DFT results

formula	space group	theory	result	measured
α-germanium monotelluride	-	GGA-PBEsol	lowest zone-center optical phonon frequency (negative if imaginary) 77.99 cm^-1	-
sodium iodide	Fm-3m	HSE	calculated E_g^dir 4.894 eV	band gap 5.9 eV (at an uncertain temperature)